Task: estimate the DFT-PBEsol result for Hg5Se4Te [P3m1].
Answer: cell volume per atom 30.1 Å³ per atom

Q: What does DFT-HSE06 give for H$_{4}$MnAs$_{3}$NS$_{6}$ [R3] (+1.5% biaxial strain in the (0001) plane)?
A: The cell volume per atom is 19.2 Å³ per atom.
Measurements on unstrained H4MnAs3NS6 (R3) find a volume of 17.63 Å³/atom (93 K, diffraction).

Task: estimate the SevenNet-l3i5 (machine-learned potential) result for Mn$_{2}$IrNi$_{3}$Ga$_{2}$ [P$\bar{4}$m2].
Answer: cell volume per atom 12.7 Å³ per atom

Task: estimate the r²SCAN-L result for Sc6In2N [Fm-3m] (+1.5% biaxial strain in the (111) plane).
Answer: cell volume per atom 20.7 Å³ per atom

Q: What does PET-OMat-S (machine-learned potential) give for TiNb$_{2}$Si$_{2}$ [P4/mbm] (-0.75% biaxial strain in the (001) plane)?
A: The cell volume per atom is 15.6 Å³ per atom.

Q: What does SOGGA give for Pt$_{5}$Cu$_{2}$Al$_{7}$ [Cmmm] (-0.8% biaxial strain in the (001) plane)?
A: The cell volume per atom is 13.7 Å³ per atom.

Q: What does DFT-r2SCAN give for In$_{4}$GaN$_{5}$ [I4/m] (-1.6% uniaxial strain along [100])?
A: The cell volume per atom is 12.0 Å³ per atom.

Task: estimate the SevenNet-0 (machine-learned potential) result for Sr2Ag2SeTeF2 [Cm].
Answer: cell volume per atom 22.0 Å³ per atom

Task: estimate the MACE-MPA-0 (machine-learned potential) result for Hg$_{2}$Pb$_{3}$S$_{4}$Se [I$\bar{4}$m2].
Answer: cell volume per atom 33.2 Å³ per atom

Q: What does MEAM (force field) give for MnFe [P$\bar{6}$m2] (P-6m2 order with 56% unlike pairs)?
A: The cell volume per atom is 12.2 Å³ per atom.

Q: What does SevenNet-0 (machine-learned potential) give for Hf$_{3}$Mn$_{2}$Pd [P4/mmm] (-1% biaxial strain in the (110) plane)?
A: The cell volume per atom is 16.4 Å³ per atom.

Q: What does MACE-MPA-0 (machine-learned potential) give for CaMgCu$_{2}$P$_{2}$ [P$\bar{3}$m1]?
A: The cell volume per atom is 16.9 Å³ per atom.

Task: estimate the DFT-PBEsol result for Ta$_{2}$RuGe$_{2}$ [P4/mbm].
Answer: cell volume per atom 15.7 Å³ per atom

Q: What does SevenNet-0 (machine-learned potential) give for Ir$_{2}$Sn$_{2}$SeS [Pc] (+1.2% biaxial strain in the (010) plane)?
A: The cell volume per atom is 20.2 Å³ per atom.

Task: estimate the DFT-PBEsol result for Ag$_{4}$ScGaB$_{2}$S$_{8}$ [C2].
Answer: cell volume per atom 18.8 Å³ per atom

Task: estimate the r²SCAN+rVV10 result for CuSn2Zn3O6 [P4mm].
Answer: cell volume per atom 14.5 Å³ per atom

Task: estimate the DFT-r2SCAN result for Ga$_{2}$PSb [P3m1] (P3m1 order with 38% unlike pairs).
Answer: cell volume per atom 24.4 Å³ per atom

Q: What does DFT-r2SCAN give for orthopyroxene magnesium metagermanate (-0.75% biaxial strain in the (001) plane)?
A: The cell volume per atom is 11.2 Å³ per atom.
When unstrained MgGeO3 (C2/c) is measured, the volume is 10.88 Å³/atom (293 K, diffraction).

Task: estimate the DFT-PBEsol result for Sn$_{6}$CuTe$_{2}$ [P$\bar{6}$2m].
Answer: cell volume per atom 26.2 Å³ per atom

Q: What does SCAN give for SnGeO$_{4}$ [Cmmm]?
A: The cell volume per atom is 10.7 Å³ per atom.

Q: What does PBE+U give for Gd$_{2}$AuAs$_{3}$ [Pnma]?
A: The cell volume per atom is 23.1 Å³ per atom.

Q: What does DFT-PBEsol give for Pt$_{2}$Cu$_{3}$Ga$_{2}$ [R3m] (-1.5% uniaxial strain along [0001])?
A: The cell volume per atom is 13.6 Å³ per atom.

Q: What does MS1 give for Mg$_{4}$LaGa$_{3}$ [P4/mmm]?
A: The cell volume per atom is 22.8 Å³ per atom.

Q: What does DFT-PBEsol give for La$_{2}$Pd$_{3}$PtAgGa$_{3}$ [Cm]?
A: The cell volume per atom is 19.2 Å³ per atom.

Q: What does r²SCAN+D3(BJ) give for Zr$_{4}$S$_{2}$Se$_{5}$Te [P3m1]?
A: The cell volume per atom is 25.4 Å³ per atom.

Q: What does DFT-PBEsol give for V$_{5}$Ru$_{2}$Fe [I4/mmm] (-1% uniaxial strain along [001])?
A: The cell volume per atom is 12.5 Å³ per atom.

Q: What does BEEF-vdW give for La$_{2}$NiP [Pnma]?
A: The cell volume per atom is 23.8 Å³ per atom.

Q: What does OFR2 give for Ba$_{2}$CaTe$_{3}$ [P$\bar{3}$m1]?
A: The cell volume per atom is 38.2 Å³ per atom.

Q: What does r²SCAN+rVV10+SOC give for Ba$_{2}$Ag$_{4}$InSn$_{3}$ [P$\bar{4}$m2]?
A: The cell volume per atom is 26.2 Å³ per atom.

Task: estimate the DFT-r2SCAN result for URhSn5 [P4/mmm].
Answer: cell volume per atom 23.7 Å³ per atom

Task: estimate the SevenNet-0 (machine-learned potential) result for MgCrMn$_{2}$B$_{4}$ [Pmmm].
Answer: cell volume per atom 8.8 Å³ per atom

Q: What does DFT-PBEsol give for Ni$_{5}$Co$_{2}$Sn [I4/mmm]?
A: The cell volume per atom is 11.4 Å³ per atom.